formula  space group  measured  theory  calculated Eg [eV]
AgSbBr₄  P2/c, monoclinic  -  HSE06  2.6
zirconium nitride iodide  P4₂/nmc, tetragonal  -  HSE06  2.2
TeSeO₄  P2₁, monoclinic  -  G0W0 with spin-orbit coupling  4.2
K₃S₃Cl  Ama2, orthorhombic  -  DD-r²SCANH  4.2
sodium magnesium cobalt hydride NaMgCoH₆  F-43m, cubic  -  HSE06  3.7
barium hafnium oxide Ba₂HfO₄  I4/mmm, tetragonal  -  HSE06  4.8
CsAgP₂O₆  C2, monoclinic  -  r2SCAN  3.0
potassium zinc arsenide KZnAs  P-6m2, hexagonal  -  evGW0  1.2
CuSiPS  Pca2₁, orthorhombic  -  HSE06  1.9
rubidium tin oxide Rb₂Sn₂O₃  C2/c, monoclinic  -  HSE06  1.7
Li₂GeSe₃  Cmc2₁, orthorhombic  -  HSE06  2.6
aluminium carbide  Fd-3m, cubic  Al4C3 (R-3m): band gap = 3.0 eV (approximate value)  HSE06  1.9
rubidium nickel chloride Rb₂NiCl₆  Fm-3m, cubic  -  HSE06  1.7
magnesium indium selenide  P-42m, tetragonal  -  HSE06  2.0
GaAlAs2  P-4m2  -  HSE06  2.0
rubidium tetrachloroplatinate  P4/mmm, tetragonal  -  r²SCAN+rVV10  2.2
lead hafnate  P4mm, tetragonal  PbHfO3 (perovskite, Pbam): band gap = 3.4 eV (optical measurement)  HSE06  3.2
2H-WSe2  P63/mmc  band gap = 1.3 eV (2H, time-resolved ARPES)  HSE06  1.4
SnGeF₄  P2₁, monoclinic  -  HSE06  4.7
Be(NO₃)₂  I-42d, tetragonal  -  HSE06  5.8
strontium rhodium tantalum oxide Sr₂RhTaO₆  I4/m, tetragonal  -  HSE06  3.0
AcTh2N3  Immm  -  PBEsol  0.0
In₂O₂(CO₃)  P1, triclinic  -  HSE06  3.5
CaIn₅Sn₂ intermetallic  P4/mmm, tetragonal  -  r2SCAN  0.0